Calculated properties

As measured, ErPO4 (I41/amd) has a bulk modulus of 168 GPa. DFT-r2SCAN predicts that tetragonal erbium(III) phosphate has a bulk modulus of 162 GPa.
DFT-r2SCAN gives PaCo3 [Pm-3m] a bulk modulus of 181 GPa.
DFT-PBEsol gives tetragonal Nb4N3 a bulk modulus of 305 GPa.
DFT-r2SCAN predicts that Sc2Ir3Al [#164] has a bulk modulus of 201 GPa.
r2SCAN+rVV10 predicts that Ag2SnTe3 [Cc] has a bulk modulus of 43 GPa.
r2SCAN+rVV10 predicts that CuAlSnS4 [#91] has a bulk modulus of 91 GPa.
DFT-r2SCAN predicts that Sm2Mn12P7 [#174] has a bulk modulus of 89 GPa.
DFT-r2SCAN gives TiPtAl [#194] a bulk modulus of 170 GPa.
r2SCAN+rVV10 gives AgCuCdGeSe4 [#82] a bulk modulus of 62 GPa.
DFT-r2SCAN gives Th4PdAg [I422] a bulk modulus of 81 GPa.
DFT-r2SCAN predicts that TlCuHfSe3 [#63] has a bulk modulus of 42 GPa.
r2SCAN+rVV10 predicts that Ag4Hg3Sn2Se9 [P1] has a bulk modulus of 37 GPa.
r2SCAN+rVV10 predicts that CsCd2Cl5 [Cmcm] has a bulk modulus of 26 GPa.
DFT-r2SCAN gives SmTi2Ir2 [#139] a bulk modulus of 153 GPa.
DFT-r2SCAN predicts that GdYPt [#62] has a bulk modulus of 72 GPa.
r2SCAN+rVV10 predicts that NaPb3Cl7 [#63] has a bulk modulus of 32 GPa.
DFT-r2SCAN gives ScTi3N4 [#65] a bulk modulus of 274 GPa.
DFT-r2SCAN predicts that V3Cr3Ge2 [#155] has a bulk modulus of 116 GPa.
DFT-r2SCAN gives ScGa(BO3)2 [R-3] a bulk modulus of 194 GPa.
r2SCAN+U predicts that Li6Mn2O7 [#2] has a bulk modulus of 112 GPa.
DFT-r2SCAN gives CuHg2AlTe4 [#82] a bulk modulus of 47 GPa.
DFT-r2SCAN gives Ba3PdCd3 [#12] a bulk modulus of 26 GPa.
r2SCAN+rVV10 gives Li2Sr2Nb3O10 [#139] a bulk modulus of 129 GPa.
DFT-r2SCAN predicts that CoGa2 [#70] has a bulk modulus of 112 GPa.
DFT-PBEsol gives domeykite (copper(I) arsenide) a bulk modulus of 119 GPa.
DFT-r2SCAN predicts that LaNiAl6 [#123] has a bulk modulus of 91 GPa.
r2SCAN+rVV10 predicts that Bi2SeS2 [#62] has a bulk modulus of 30 GPa.
r2SCAN+rVV10 gives Zn3Al2Se6 [R3] a bulk modulus of 49 GPa.
r2SCAN+rVV10 predicts that SrIn2As2 [P63/mmc] has a bulk modulus of 53 GPa.
DFT-r2SCAN predicts that Fe6CoGa [#123] has a bulk modulus of 178 GPa.
r2SCAN+D4 predicts that TbBi2O4Cl [#123] has a bulk modulus of 81 GPa.
DFT-r2SCAN predicts that FePd8 [#139] has a bulk modulus of 186 GPa.